Computed values

Task: estimate the DFT (r2SCAN) result for Al<sub>2</sub>Hf in P6<sub>3</sub>/mmc (no spin).
Answer: heat of formation -0.51 eV atom⁻¹

Task: estimate the DFT (r2SCAN) result for Zn<sub>8</sub>Cu<sub>6</sub>Ni in P-3m1.
Answer: theoretical density 8.59 g/cm^3, E<sub>compound</sub> − E<sub>competing</sub> phases 18 meV/atom, cohesive energy E<sub>c</sub> 2.77 eV atom⁻¹ and density of states at the Fermi energy 0.27 per eV per atom

Q: What does r2SCAN+rVV10 give for SnSrAs in P4/nmm?
A: The modulus of rigidity is 24 GPa and the modulus of elasticity in tension is 62 GPa.

Task: estimate the an optimally tuned hybrid (PBE-based) result for SrGeN<sub>2</sub> in P2<sub>1</sub>2<sub>1</sub>2<sub>1</sub>.
Answer: short-range HFX fraction α<sub>SR</sub> (tuned) 19.5 % and spread of the WF selected for tuning 1.87 Å²

Task: estimate the r2SCAN+U result for the neutral oxygen vacancy (V<sub>O</sub>) in CrNaGe<sub>2</sub>O<sub>6</sub> pyroxene (O-rich).
Answer: defect formation energy 3.62 eV

Q: What does hybrid DFT (HSE06) give for AlYCaGeO<sub>6</sub> in Pc?
A: The calculated bandgap is 6.31 eV.

Q: What does DFT (r2SCAN) give for NiP3 in Im-3?
A: The bulk elastic modulus is 127 GPa.

Task: estimate the the study of adsorption in HSE06+D4 (starting from r2SCAN's structures) result for the ZrTh<sub>3</sub>Li<sub>8</sub>Te<sub>12</sub> (26-1) surface in C2 (slab: large) (remark: on one of two sides that nearly tie).
Answer: CO adsorption energy (HSE06+D4) -0.72 eV

Q: What does r2SCAN+rVV10 give for In<sub>4</sub>SbAsP<sub>2</sub> in I-42m?
A: The heat of formation is -0.29 eV atom⁻¹.

Task: estimate the DFT (r2SCAN) result for GaCoNd in Pnma (remark: 4f moments left out).
Answer: maximum local magnetic moment 1.54 μ_B, magnetisation μ<sub>0M</sub> 0.00 T, magnitude of the spin polarization at the Fermi level 0.00 % and lowest energy among non-FM spin configurations, referenced to FM -56 meV per magnetic atom

Task: estimate the DFT (r2SCAN) result for MgRa<sub>2</sub>O<sub>2</sub>F<sub>2</sub> in I4/mmm.
Answer: theoretical density 7.49 g/cm^3, E<sub>compound</sub> − E<sub>competing</sub> phases 38 meV/atom and cohesive energy E<sub>c</sub> 5.00 eV atom⁻¹

Task: estimate the r2SCAN+rVV10 result for CuBa<sub>10</sub>B<sub>5</sub>N<sub>12</sub> in C2/m.
Answer: theoretical density 5.05 g/cm^3, E<sub>compound</sub> − E<sub>competing</sub> phases 22 meV/atom and cohesive energy E<sub>c</sub> 5.24 eV atom⁻¹

Task: estimate the r2SCAN+rVV10 result for Al<sub>5</sub>KSb<sub>4</sub>Te<sub>2</sub> in I-4m2.
Answer: modulus of rigidity 21 GPa and modulus of elasticity in tension 53 GPa

Q: What does DFT (r2SCAN) give for Sn<sub>2</sub>Co in I4/mcm?
A: The maximum local magnetic moment is 0.59 μ_B, the magnetisation μ<sub>0M</sub> is 0.00 T, the magnitude of the spin polarization at the Fermi level is 0.00 % and the lowest energy among non-FM spin configurations, referenced to FM is -18.3 meV per magnetic atom.

Task: estimate the DFT (r2SCAN) result for VSr<sub>2</sub>KO<sub>5</sub> in I4/mcm.
Answer: heat of formation -2.81 eV atom⁻¹

Q: What does DFT (r2SCAN) give for the Pt<sub>9</sub>WMg<sub>2</sub> (113) surface in P4/mmm?
A: The WF is 5.06 eV.

Q: What does r2SCAN+rVV10 give for CsRb2As2Cl9 in P-3m1?
A: The modulus of rigidity is 11 GPa and the modulus of elasticity in tension is 27 GPa.

Task: estimate the r2SCAN+rVV10 result for zincblende BAs.
Answer: volume 13.6 A^3/atom
In experiments on it, the volume is 13.63 Å³/atom (diffraction).

Q: What does DFT (r2SCAN) give for InPtCaLi in F-43m?
A: The heat of formation is -0.68 eV atom⁻¹.

Task: estimate the DFT (r2SCAN) result for Al<sub>2</sub>MgO<sub>4</sub> in Pnma.
Answer: heat of formation -3.17 eV atom⁻¹
In the lab, Al2MgO4 (spinel, Fd-3m) shows a formation enthalpy of -549.5 kcal/mol (298.15 K, activity-corrected Al-Mg melt equilibrium).

Q: What does hybrid DFT (HSE06) give for CuLuS<sub>2</sub> in Pnma?
A: The calculated min. direct gap is 2.83 eV, the theoretical density is 6.24 g/cm^3 and the E<sub>compound</sub> − E<sub>competing</sub> phases is -16 meV/atom.

Q: What does DFT (r2SCAN) give for Ti4Cd2C3 in P-3m1?
A: The heat of formation is -0.76 eV atom⁻¹.

Task: estimate the r2SCAN+rVV10 result for NaGeSi<sub>2</sub>As<sub>3</sub> in P6<sub>3</sub>/m.
Answer: volume 27.7 A^3/atom

Task: estimate the an estimate of Ce³⁺'s light (r2SCAN+U ΔSCF and a learned potential's force constants, scaled to measurement) result for Al<sub>2</sub>SrS<sub>4</sub> in Fddd.
Answer: estimated Ce³⁺ 5d→4f emission energy 3.01 eV